Computed values

formula & space group & case & lab value & functional & remark & result \\
\hline
Co₃Ni₂Si₁₀ & C2/m, monoclinic & - & - & DFT-LDA & - & density of states within about 0.4 eV of the Fermi level 0.232 states/eV per atom \\
NbWGe₂Si₂(010) slab & Cm, monoclinic & 4.9 Å film & - & r2SCAN+rVV10 & doubtful: it includes the strain energy of another functional's geometry & surface energy 2.40 J/m² \\
Na3PN2O6 & Imm2 & - & - & PBE+D3(BJ) & doubtful & hole mass (harmonic mean over directions) 7.159 m_e \\
TiIrSi₂ & Pmc2₁, orthorhombic & - & - & DFT (PBE) & - & volume 14.3 Å³ per atom \\
barium titanate & Amm2, orthorhombic & vanadium substituting for Ti, 1 in 6 & - & DFT (PBEsol) & - & lattice constant a 3.960 Å; lattice constant b 5.640 Å; lattice constant c 5.646 Å; mean distance from the doped site to its 6 nearest neighbours 1.958 Å; change in volume per atom -1.348 % \\
Sr₂TiPbO₆ & P4mm, tetragonal & - & - & DFT (PBE) & - & volume 14.5 Å³ per atom \\
LaScAl₂O₆ & Imm2, orthorhombic & V_La⁰, 40-atom cell & - & DFT (PBE) & - & calculated widest gap near the Fermi level 3.871 eV; calculated gap between filled and empty levels 0.000 eV \\
beta-Sn3N4 & P63/m & (10-10) surface, 7.6 Å film & bulk Sn3N4 (Fd-3m): band gap = 1.6 eV (powder, soft X-ray absorption and emission spectroscopy) & r2SCAN meta-GGA & - & calculated band gap 0.00 eV \\
TaMoN₂ & P3m1, trigonal & - & - & DFT (PBE) & - & density of states within about 0.2 eV of the Fermi level 0.614 states/eV per atom; mean Fermi velocity 3.025 10⁵ m/s \\
LaMn₂Si₂(101) slab & I4/mmm, tetragonal & 11.1 Å film & - & DFT (PBEsol) & - & surface energy 1.97 J/m² \\
Mo₂S₃Se & P3m1, trigonal & S_Mo⁰ (next to 6 S), 24-atom cell & - & vdW-DF-C09 & doubtful & net spin moment of the cell 0.403 μB; largest spin moment on one atom 0.075 μB \\
magnesium peroxide & R3̄m, rhombohedral & - & MgO2 (Pa-3): formation enthalpy = -148.9 kcal/mol (298 K) & r2SCAN meta-GGA & doubtful: it includes the strain energy of another functional's geometry & formation energy -1.85 eV per atom \\
HfTiN2 & C2/m & - & - & DFT-LDA & - & shortest distance between two atoms 2.104 Å \\
Ga₃Al₃NAs₅ & Pmm2, orthorhombic & V_Al⁰ (site 3 of 3), 24-atom cell & - & DFT-LDA & doubtful & net spin moment of the cell 0.309 μB; largest spin moment on one atom 0.104 μB \\
1T-HfSe2 & P-3m1 & sheet, 1 layer & - & DFT-LDA & - & cleavage energy 0.23 J/m² \\
Y₃AlN₄ & R3̄m, rhombohedral & - & - & PBEsol0 & - & calculated widest gap near the Fermi level 1.903 eV; calculated gap between filled and empty levels 1.903 eV \\
SnGeSe₂ & - & nanosheet & - & DFT-LDA & - & calculated band gap 0.74 eV \\
Zr2N2S & P63/mmc & As substituting for S, 1 in 6 & - & DFT (PBEsol) & - & lattice constant a 3.593 Å; lattice constant c 12.85 Å; mean distance from the doped site to its 12 nearest neighbours 2.996 Å; change in volume per atom 1.072 % \\
Nb₃W(110) slab & Fm3̄m, cubic & 4.6 Å film & - & PW91 & - & work function 4.44 eV \\
HfTiN & Cmmm, orthorhombic & B_N (next to 4 Hf and 2 Ti), 1 in 8 & - & SevenNet-0 (machine-learned potential) & - & substitution energy 2.72 eV \\
IrTe2 & Pa-3 & (001) surface, 6.5 Å film & IrTe2 (P-3m1): work function = 5.3 eV (single crystal, (001) face, 298 K, photoemission secondary-electron edge) & DFT (PBE) & - & work function 4.57 eV \\
chalcopyrite NaPN₂(110) slab & I4̄2d, tetragonal & 8.8 Å film & - & DFT (PBEsol) & - & electron affinity 2.30 eV \\
InGaSb2 & P3m1 & - & - & DFT (PBEsol) & doubtful & shear modulus (Hill average) 22.01 GPa; Young's modulus (Hill average) 57.14 GPa; elastic constant C11 75.69 GPa; elastic constant C12 36.70 GPa; elastic constant C13 25.67 GPa; elastic constant C33 97.70 GPa \\
Ge2ScBiSeTe4 & Cm & - & - & PET-OMat-S (machine-learned potential) & - & highest zone-centre vibration of the computed cell 204.7 cm⁻¹ \\